crystal & space group & case & method & remark & result & experimental value \\
\hline
Ag₂CdO₄ & I4₁/a, tetragonal & - & DFT-r2SCAN & - & net moment 0.00 μB per atom & - \\
LaIrCl & P-3m1, trigonal & - & r²SCAN+rVV10 & - & volume 26.8 Å³ per atom & - \\
FeSn₂Ge & P-3m1, trigonal & - & DFT-r2SCAN & - & density 5.92 g/cm³; energy above competing phases 74 meV/atom; cohesive energy 3.72 eV/atom; states at Fermi level 0.34 per eV per atom & - \\
BaFe2GeSe6 & P-1 & - & DFT-r2SCAN & - & net moment 0.00 μB per atom & - \\
Cs₂Au₂CdBi₂ & C2/m, monoclinic & - & HSEsol & - & net moment 0.00 μB per atom & - \\
Sr₂MoOS₃ & Pca2₁, orthorhombic & - & DFT-r2SCAN & - & density 4.33 g/cm³; energy above competing phases 104 meV/atom; cohesive energy 4.98 eV/atom & - \\
FeRuO₄ & I4₁md, tetragonal & - & DFT-HSE06 & - & theoretical band gap 1.40 eV & - \\
Ba₂SrCu₃O₇ & Pmmm, orthorhombic & (013) face & DFT-r2SCAN & - & work function 5.35 eV & - \\
Fe₅Co₃Ni₂ & P2/m, monoclinic & - & DFT-r2SCAN & - & theoretical band gap 0.00 eV & - \\
La5Si3O & P63/mcm & - & DFT-r2SCAN & - & energy of formation -1.25 eV per atom & - \\
BaSrAg2Bi2 & Pnnm & (031) surface & r²SCAN+rVV10 & - & surface energy 0.71 J/m² & - \\
Ag₂ZnRuO₄ & P2/c, monoclinic & - & DFT-r2SCAN & the magnetic order is undecided & largest atomic moment 1.17 μB; magnetisation 0.23 T; size of the spin polarisation at Fermi level 100 %; lead of parallel spins over the best other order 0.0 meV per magnetic atom & - \\
α-MnS & Fm-3m & - & r²SCAN+rVV10 & - & density 4.24 g/cm³; cohesive energy 4.36 eV/atom & density = 4 g/cm³ (α, cubic, 298 K), cohesive energy = 182.6 kcal/mol, or 3.959 eV per atom (NaCl type) \\
Nb5Fe3 & Cmmm & - & DFT-r2SCAN & - & net moment 0.47 μB per atom & - \\
Sn & P6/mmm & no spin & r²SCAN+rVV10 & - & volume 27.0 Å³ per atom & Sn (I41/amd): volume = 27.06 Å³/atom (298 K, diffraction) \\
SrZnNiO₃ & C2/m, monoclinic & - & r²SCAN+U & - & density 6.08 g/cm³; energy above competing phases 113 meV/atom & - \\
AgCuF₃ & Pnma, orthorhombic & - & r²SCAN+rVV10 & - & volume 12.2 Å³ per atom & - \\
RhNbF₈ & P-1, triclinic & - & r²SCAN+rVV10 & - & volume 15.2 Å³ per atom & - \\
CaSmCoRuSi₂ & P4/nmm, tetragonal & - & DFT-r2SCAN & - & volume 19.1 Å³ per atom & - \\
Sr₄HfSiO₈ & Cmmm, orthorhombic & - & DFT-r2SCAN & - & energy of formation -3.28 eV per atom & - \\
GeRuO₄ & P2₁2₁2, orthorhombic & - & DFT-r2SCAN & - & largest atomic moment 1.03 μB; magnetisation 0.00 T; lead of parallel spins over the best other order -8 meV per magnetic atom & - \\
Hf₂Ti₅ & R-3m, rhombohedral & u: 4.1, double counting: fixed, bands: pbesol, kelvin: 600 & PBEsol+DMFT at 600 K with U = 4.1 eV and a fixed double counting & - & magnetic ions' share of the states at the poorer edge of the gap by DMFT, taken as 0 if there is no gap or a wide band sets it 0.00 % & - \\
CuPt₂ScO₆ & P4₂/nnm, tetragonal & - & DFT-r2SCAN & - & density 8.43 g/cm³; energy above competing phases 229 meV/atom; cohesive energy 4.89 eV/atom; states at Fermi level 0.39 per eV per atom & - \\
Ti₃Mn₃C & Fd-3m, cubic & - & DFT-PBEsol & - & density 6.31 g/cm³; energy above competing phases 76 meV/atom; states at Fermi level 0.79 per eV per atom & - \\
Ga3AlO3 & C2/m & - & DFT-r2SCAN & - & volume 12.8 Å³ per atom & - \\
La2Ti2O3Te2 & I4/mmm & - & r²SCAN+U & - & bulk modulus 76 GPa & - \\
Mn3CoP3 & P4/nmm & - & r²SCAN+rVV10 & - & density 5.60 g/cm³; energy above competing phases 105 meV/atom; cohesive energy 4.24 eV/atom; states at Fermi level 0.41 per eV per atom & - \\
NiCoSnO5 & Cc & - & r²SCAN+U+rVV10 & - & volume 10.6 Å³ per atom & - \\
Y₂BeO₄ & I4/mmm, tetragonal & - & DFT-r2SCAN & - & shear modulus 128 GPa; Young's modulus 316 GPa & - \\
SrW2O7 & P1 & - & DFT-r2SCAN & - & density 6.47 g/cm³; energy above competing phases 26 meV/atom; cohesive energy 6.40 eV/atom & - \\
Cu₅FeO₄ & C2, monoclinic & - & DFT-HSE06 & - & net moment 0.00 μB per atom & - \\
Ca₄SiO₂ & C2/m, monoclinic & - & DFT-r2SCAN & - & density 2.74 g/cm³; energy above competing phases 44 meV/atom; cohesive energy 4.72 eV/atom & - \\